PBEsol predicts that La4Zn4SiGe3 (C2) has a volume per atom of 22 A^3/atom.
PET-MAD-S 1.6 (machine-learned potential) gives tetragonal strontium magnesium palladium antimonide Sr₂MgPd₄Sb₃ (P4̄m2) a bulk modulus K of 77 GPa.
PBE0-1/3 gives rhombohedral CdAl₄P₄S (R3m) a calculated smallest direct gap of 4.539 eV.
PBEsol predicts that cubic calcium carbide Ca₂C (Fm3̄m) has a bulk modulus K of 57 GPa.
r²SCAN gives rock-salt yttrium(III) nitride ((110) biaxial strain, ε = +0.8%) a volume per atom of 15 A^3/atom. Experiment gives unstrained YN (Fm-3m) a volume of 14.65 Å³/atom (diffraction).
r²SCAN-L gives tetragonal intermetallic Mg₃TiRh₄ (P4/mmm) ([001] axis strained uniaxially by +2.4%) (remark: doubtful) a strain energy of 2.661 meV atom⁻¹.
PBEsol gives cubic magnesium palladium boride Mg₂Pd₆B (Fm3̄m) a D(E) averaged from about 0.2 eV below to about 0.2 eV above EF of 0.389 states/eV per atom.
MACE-MPA-0 (machine-learned potential) gives L12 NbRu₃ a polycrystalline P-wave velocity of 5.893 km/s, an aggregate shear-wave velocity VS of 3.002 km/s and a θD from the mean sound velocity of 405.4 K.
optB88-vdW predicts that tetragonal mercury gallium selenide HgGaSe₂ (I4/mcm) (at p = 4 GPa) has a calculated electronic band gap of 0.0 eV.
SCAN0 gives trigonal yttrium lutetium nitride YLuN₂ (P3̄m1) a calculated electronic band gap of 1.9 eV.
rMS-RPBEl predicts that rhombohedral intermetallic Ti₂Pt₃Rh₃ (R3̄m) has a D(E) averaged from about 0.2 eV below to about 0.2 eV above EF of 0.532 states/eV per atom.
PET-OMat-S (machine-learned potential) gives Mg2C (Fm-3m) (+1% uniaxial strain along [111]) a volume per atom of 14 A^3/atom.
r²SCAN gives trigonal MgHg₃Se₃Te (P3m1) ((112̄0) biaxial strain, ε = -3%) a strain energy of 9.911 meV atom⁻¹ and a ⟨σ∥⟩ (tension positive) of -1.643 GPa.
r²SCAN gives orthorhombic lithium neptunium sulfide Li₃NpS₄ (Pmmm) (remark: doubtful: it includes the strain energy of another functional's geometry) an energy relative to the Fmmm ordering of 99.88 meV atom⁻¹.
PBEsol predicts that RuFeP2 (P21/m) (+1% biaxial strain in the (001) plane, other dimensions held) has a magnetic moment per atom of 0.1 Bohr magnetons per atom.
r²SCAN predicts that Cr2CdC (Cm) (spins parallel) (remark: doubtful) has a volume per atom of 13 A^3/atom.